Q: What does DFT (r2SCAN) give for tetragonal MoGaAs(100) (I4mm, #107) (t_film = 4.9 Å)?
A: The vacuum work function is 4.70 eV.

Task: estimate the DFT (PBEsol) result for orthorhombic TaW(100) (Cmmm, #65) (t_film = 6.5 Å).
Answer: vacuum work function 3.37 eV

Q: What does AM05 give for a (110) film of LaCd (about 11 Å thick, with Zn for the outermost Cd)?
A: The vacuum work function is 2.13 eV.

Task: estimate the DFT (r2SCAN) result for bcc Nb(111) (t_film = 7.5 Å).
Answer: vacuum work function 3.70 eV
Experiment gives it a work function of 4.36 eV (bcc, single crystal, (111) face).

Task: estimate the DFT (PBE) result for orthorhombic MgPb(001) (Pmma, #51) (t_film = 10.7 Å).
Answer: vacuum work function 3.92 eV

Q: What does DFT (LDA) give for rutile VO2(100) (t_film = 6.9 Å)?
A: The vacuum work function is 6.00 eV.
Measurements on VO2 (P21/c) find a work function of 4.81 eV.

Q: What does DFT (r2SCAN) give for rhombohedral NaMoO2(11-20) (R-3m, #166) (t_film = 4.2 Å)?
A: The vacuum work function is 2.21 eV.

Q: What does DFT (PBE) give for a (001)-oriented film of TiAl2 (ca. 12 Å thick, outermost aluminum exchanged for silicon)?
A: The vacuum work function is 3.98 eV.

Task: estimate the DFT (LDA) result for orthorhombic Li2Ga(010) (Cmcm, #63) (t_film = 9.4 Å).
Answer: vacuum work function 3.62 eV

Task: estimate the DFT (PBE) result for a (010)-oriented film of TiSi (around 10 Å in thickness).
Answer: vacuum work function 3.65 eV

Task: estimate the DFT (PBE) result for fcc Ir(110) (t_film = 8.2 Å).
Answer: vacuum work function 4.98 eV
Experimentally, it has a work function of 5.42 eV (single crystal, (110) face, recommended value from a review of measurements).

Q: What does DFT (PBEsol) give for B20 MnSi(001) (P2_13, #198) (t_film = 6.7 Å)?
A: The vacuum work function is 4.37 eV.

Task: estimate the DFT (PBE) result for orthorhombic ordered PdGe0.5Si0.5(100) (Pmn2_1, #31) (t_film = 5.2 Å).
Answer: vacuum work function 4.41 eV

Task: estimate the DFT (PBEsol) result for L12 AuCu3(111) (Pm-3m, #221) (t_film = 6.4 Å).
Answer: vacuum work function 4.99 eV

Task: estimate the DFT (PBE) result for a (110)-oriented film of PdAu (slab thickness ca. 10 Å, Miller indices {100} in the underlying cubic lattice, Pt substitution at the outermost Au positions) (remark: doubtful).
Answer: vacuum work function 5.43 eV

Task: estimate the DFT (PBEsol) result for orthorhombic IrPtGeSi(010) (Pmc2_1, #26) (t_film = 6.1 Å).
Answer: vacuum work function 4.90 eV

Q: What does DFT (LDA) give for a (0001) film of LaAl3 (about 9 Å thick, with Au for the outermost Al)?
A: The vacuum work function is 3.85 eV.

Task: estimate the DFT (PBEsol) result for the (010) surface of HfTi2N3 (C2/c) (13.8 Å film).
Answer: vacuum work function 3.11 eV

Task: estimate the r2SCAN+rVV10 result for a sheet of HfTaTe4 (P2/m) (1 layer).
Answer: vacuum work function 4.56 eV

Q: What does DFT (PBEsol) give for a Br-for-S substitution in a sheet of WS2 (1 out of 24) (remark: doubtful)?
A: The vacuum work function is 4.02 eV.

Task: estimate the DFT (PBE) result for orthorhombic Ti2SO(010) (Imm2, #44) (t_film = 9.2 Å).
Answer: vacuum work function 2.99 eV

Q: What does DFT (PBEsol) give for monoclinic Fe3Ni2(100) (C2/m, #12) (t_film = 11.3 Å) (remark: doubtful: the cells may differ in a second way, such as a distortion that only some of them made, so their differences needn't come from the stated change)?
A: The vacuum work function is 4.80 eV.

Q: What does DFT (PBEsol) give for the (100) surface of CoCu4 (C2/m) (3.7 Å film)?
A: The vacuum work function is 4.84 eV.

Task: estimate the DFT (PBEsol) result for orthorhombic WPtPd(100) (Imm2, #44) (t_film = 5.5 Å).
Answer: vacuum work function 5.00 eV

Task: estimate the DFT (PBEsol) result for the (001) surface of NbWTi2O8 (Immm) (6.8 Å film).
Answer: vacuum work function 4.71 eV

Task: estimate the PBE+D3(BJ) result for a two-dimensional crystal of monoclinic ordered Hf0.5Ti0.5SSe (Pm, #6) (2-layer).
Answer: vacuum work function 5.43 eV

Task: estimate the revPBE result for trigonal Y2CH2(11-20) (P-3m1, #164) (t_film = 5.4 Å) (remark: doubtful).
Answer: vacuum work function 2.44 eV

Task: estimate the DFT (LDA) result for pyrite-type PdSe2(001) (t_film = 12.2 Å).
Answer: vacuum work function 5.09 eV
Measurements on PdSe2 (puckered pentagonal layered, Pbca) find a work function of 4.88 eV (film, 20 layers, Kelvin probe force microscopy).

Task: estimate the DFT (r2SCAN) result for the (001) surface of Hf2ZrC3 (Immm) (9.8 Å film).
Answer: vacuum work function 3.44 eV

Task: estimate the DFT (LDA) result for a Cd-for-In substitution in a sheet of InTe (1 out of 18) (remark: doubtful).
Answer: vacuum work function 5.25 eV

Q: What does DFT (PBEsol) give for cubic PtHgSn(110) (F-43m, #216) (t_film = 9.1 Å)?
A: The vacuum work function is 4.58 eV.

Q: What does RPBE give for a (101) film of PdPt (about 11 Å thick ({111} on the underlying cubic axes), with Au for the outermost Pd)?
A: The vacuum work function is 5.29 eV.